- HfZrTi2N4 in P4mm: SevenNet-0 (machine-learned potential) (remark: without LO-TO splitting) highest Γ-point phonon frequency 606 cm^-1
- ordered Cs0.25Rb0.75H in Pm-3m: HSE06@PBE calculated band gap E_g 3.37 eV
- WMoGeSi in P3m1: PBE N(E) within ~0.2 eV of E_F 0.354 states/eV per atom, average band velocity magnitude at E_F 4.184 10⁵ m/s
- ordered Ga0.5Al0.5P in P3m1, under an applied pressure of 2 GPa: PET-OMAD-S+D3(BJ) (machine-learned potential) mean phonon thermal conductivity κ_ph at a temperature of 300 K 45.85 W m-1 K-1, basal-plane (⊥ c) lattice thermal conductivity at T = 300 K 49.74 W m-1 K-1, c-axis lattice thermal conductivity at 300 K 38.05 W m-1 K-1, average lattice thermal conductivity of the isotopically pure crystal at 300 K 47.07 W m-1 K-1
- B1 BaTe, under an applied pressure of 3 GPa: PBEsol VRH Poisson's ratio 0.305, v_L (polycrystal) 3.559 km s⁻¹, S-wave velocity of the polycrystalline material 1.884 km s⁻¹, Debye temperature Θ_D from the average sound velocity 185.2 K
- Ir3Pt in P-6m2: LDA N(E) within ~0.2 eV of E_F 1.324 states/eV per atom, average band velocity magnitude at E_F 4.332 10⁵ m/s
- BeCdSSe in P3m1, (0001) in-plane biaxial strain of -1.5%: revPBE electron band mass 0.17 m_0
- CsCl-type ZrRu, (001) in-plane biaxial strain of +3%: PBE (remark: doubtful) average band velocity magnitude at E_F 5.223 10⁵ m/s
- CuAuSn in I4/mmm: PET-OMAD-S (machine-learned potential) C44 30.17 GPa, VRH Poisson's ratio 0.367, v_L (polycrystal) 3.461 km s⁻¹, S-wave velocity of the polycrystalline material 1.588 km s⁻¹, Debye temperature Θ_D from the average sound velocity 204.5 K
- rock-salt ScSe in Fm-3m: PBE N(E) within ~0.2 eV of E_F 0.631 states/eV per atom, average band velocity magnitude at E_F 6.380 10⁵ m/s
- CdTe: PBEsol bulk modulus 42 GPa; vs observed: bulk modulus 42 GPa (cubic ZnS type, mean cation polyhedral modulus, equals crystal's by symmetry)
- SrPd in Cmcm: LDA E_f -0.57 eV atom⁻¹
- rutile GeO2: PET-OMAD-S (machine-learned potential) C44 145.7 GPa, VRH Poisson's ratio 0.263, v_L (polycrystal) 8.050 km s⁻¹, S-wave velocity of the polycrystalline material 4.563 km s⁻¹, Debye temperature Θ_D from the average sound velocity 715.2 K; vs observed: C44 161.5 GPa (rutile structure, 298 K), Poisson's ratio 0.256 (rutile, 293 K, Hill average of single-crystal elastic constants, ultrasonic pulse), longitudinal speed of sound 8.56 km/s (rutile, 298 K), transverse speed of sound 4.902 km/s (rutile, 293 K, Hill average of single-crystal elastic constants, ultrasonic pulse), Debye temperature 773.3 K (rutile, 293 K, from elastic constants, Hill average of single-crystal elastic constants, ultrasonic pulse)
- layered LiRhO2 in R-3m, +0.8% uniaxial strain along [11-20]: AM05 calculated smallest direct gap 1.399 eV
- moissanite-6H (SiC), uniaxially strained by -1.5% along [0001]: PBE electron band mass 0.44 m_0; vs observed: unstrained SiC (6H, P63mc): electron mass 0.69 m_e
- rock-salt TiN in Fm-3m: PBE E_f -1.74 eV atom⁻¹; vs observed: formation enthalpy -336.2 kJ/mol (B1, 298 K)
- carobbiite (KF): PBEsol cell parameter a 5.292 Å, crystallographic density D_x 2.603 g/cc, ⟨d_NN⟩ 2.646 Å; vs observed: a = 5.34 Å (298 K), density 2.48 g/cm³ (NaCl type, 293 K)
- ordered Sc0.5Al0.5N in P3m1, (0001) in-plane biaxial strain of -4.5%: LAK reciprocal of the direction-averaged inverse hole effective mass 1.464 m_0, strain-induced change in total energy 51.68 meV per atom, mean in-plane stress (negative in compression) -14.99 GPa
- δ-TiH2: SCAN volume 7.1 Å³ per atom; vs observed: volume 7.25 Å³/atom (diffraction)
- TiAgIn2 in P3m1: TPSS N(E) within ~0.2 eV of E_F 0.757 states/eV per atom, average band velocity magnitude at E_F 2.620 10⁵ m/s
- rock-salt ScSb: r2SCAN electrical resistivity at 300 K 16.8 μΩ·cm
- LaSi2 in I4/mmm: PBEsol N(E) within ~0.2 eV of E_F 0.489 states/eV per atom, average band velocity magnitude at E_F 6.414 10⁵ m/s
- antifluorite K2Te: LDA volume 41.3 Å³ per atom; vs observed: volume 45.15 Å³/atom (diffraction)
- ordered Sn0.5Si0.5O2 in I-4, in the GeSiO4 lattice: PBE electron band mass 0.56 m_0